IrAgCu2Al4 [P3m1]
functional: r2SCAN+SOC
volume: 14.9 Å³ per atom

triclinic ordered BaTeSe₀.₅S₀.₅ [P1], +1.2% (001) biaxial strain
functional: vdW-DF
energy relative to the unstrained cell: 1.597 meV/atom
mean in-plane stress, positive in tension: 0.537 GPa

Bi2SSeTe [P21/m]
functional: DFT-LDA
volume: 28.9 Å³ per atom

orthorhombic AgCu [Pmma]
functional: DFT (PBEsol)
density: 10.12 g/cm³
mean distance to the nearest neighbour: 2.633 Å
lattice constant a: 4.413 Å
lattice constant b: 2.782 Å
lattice constant c: 4.582 Å
mean distance from the Cu site to its 12 nearest neighbours: 2.706 Å
experiment: AgCu (amorphous): density 9.75 g/cm³ (metallic glass)

cubic Nb₆PtGa [Pm3̄], fixed Mo₆PtGa cell
functional: DFT-LDA
density of states within about 0.2 eV of the Fermi level: 1.331 states/eV per atom

monoclinic stannic oxide (SnO₂) [P2₁]
functional: DFT (PBEsol)
remark: without LO-TO splitting
highest zone-center phonon frequency: 892 cm⁻¹
experiment: SnO2 (rutile, P42/mnm): highest zone-centre phonon 776 cm⁻¹ (B2g Raman)

tetragonal ordered KNaSe₀.₅Te₀.₅ [P4mm]
functional: r2SCAN0
volume: 31.5 Å³ per atom

cubic Sn₃C₅ [P4̄3m]
functional: PET-OMAD-S (machine-learned potential)
volume: 12.8 Å³ per atom

rhombohedral CsErS₂ [R3̄m]
functional: LDA+U
largest spin moment on one atom: 2.915 μB

rhombohedral NiCoO₂ [R3̄m]
functional: MS-PBEl
calculated band gap: 0.00 eV

orthorhombic Ag₃NbSe₂Te₂ [Cmm2]
functional: evGW0@r2SCAN
calculated smallest direct gap: 2.709 eV

Bi2Sb2S3Se3 [R3m]
functional: rVV10
mean electron effective mass: 0.18 electron masses

rhombohedral CaMgZnWO₆ [R3]
functional: DFT (PBEsol)
static dielectric constant: 23.2

rhombohedral ordered CdS₀.₂₅Se₀.₅Te₀.₂₅ [R3m], +1% (101̄0) biaxial strain
functional: BEEF-vdW
volume: 31.4 Å³ per atom

tetragonal Cd₂AsBr [I4̄2d]
functional: hybrid DFT (HSE06)
volume: 31.8 Å³ per atom

tetragonal NaAcPb₂Se₄ [I4/mmm]
functional: r2SCAN+SOC
calculated band gap: 0.41 eV

cubic MgIrCuGa [F4̄3m]
functional: hybrid DFT (HSE06)
density of states within about 0.2 eV of the Fermi level: 0.302 states/eV per atom
mean Fermi velocity: 9.770 10⁵ m/s
shear modulus (Hill average): 36.45 GPa
Young's modulus (Hill average): 100.8 GPa
elastic constant C11: 154.9 GPa
elastic constant C12: 137.9 GPa

hexagonal LiO [P63/mmc], +1.6% biaxial strain in the (10-10) plane, other dimensions held
functional: TASK
calculated band gap: 3.30 eV
experiment: unstrained LiO (P63/mmc): optical gap 3.0 eV (powder, 295 K, UV/Vis diffuse reflectance)

monoclinic ordered Ba₁.₅Sr₀.₅CdSb₂ [Cm]
functional: DFT (r2SCAN)
calculated band gap: 0.88 eV

orthorhombic W₂VSi₂Ge [Cmmm]
functional: hybrid DFT (HSE06)
remark: doubtful: it includes the strain energy of another functional's geometry
formation energy: 0.16 eV per atom

monoclinic BaMgB₂O₅ [C2]
functional: SCAN+rVV10
formation energy: -3.01 eV per atom

tetragonal ZnNiGaAl [P4mm]
functional: SCAN
density of states within about 0.2 eV of the Fermi level: 0.283 states/eV per atom
mean Fermi velocity: 7.736 10⁵ m/s

Ti3NbPd2 [P4/mmm]
functional: hybrid DFT (HSE06)
formation energy: -0.40 eV per atom

diamond (carbon), +2.25% [001]/[110] shear strain
functional: DFT-LDA
lowest optical phonon at the zone centre (negative if imaginary): 1294 cm⁻¹
mean electronic relative permittivity: 5.774
long-wavelength refractive index (mean over directions): 2.403
experiment: unstrained C (diamond, Fd-3m): electronic permittivity 5.7 (square of refractive index), refractive index 2.417 (average index)

Sr2PdH4 [I4/mmm]
functional: DFT (PBEsol)
volume: 14.4 Å³ per atom

trigonal In₅GaSb₆ [P31m]
functional: DFT (PBEsol)
volume: 33.5 Å³ per atom

hexagonal SrPt₂Ga₃ [P6/mmm]
functional: SevenNet-l3i5 (machine-learned potential)
lowest optical phonon at the zone centre (negative if imaginary): 30.46 cm⁻¹

monoclinic Ti₃ZnCu₂Ga₆ [C2/m]
functional: DFT (r2SCAN)
volume: 14.4 Å³ per atom

hexagonal cesium magnesium trichloride
functional: DFT (PBEsol)
shear modulus (Hill average): 7.02 GPa
Young's modulus (Hill average): 18.43 GPa
elastic constant C11: 29.06 GPa
elastic constant C12: 9.94 GPa
elastic constant C13: 4.35 GPa

trigonal CdPbSSe [P3m1]
functional: DFT (PBEsol)
formation energy: -0.45 eV per atom

Ca2Cu2Ga [C2/m]
functional: r2SCAN+D4+SOC
density of states within about 0.4 eV of the Fermi level: 0.471 states/eV per atom

rhombohedral Sb₂Se₂Te [R3̄m], -2% [112̄0] uniaxial strain
functional: HSE06+D3(BJ)
remark: doubtful: the k-points may have missed a band edge, or a crossing of bands
calculated band gap: 0.47 eV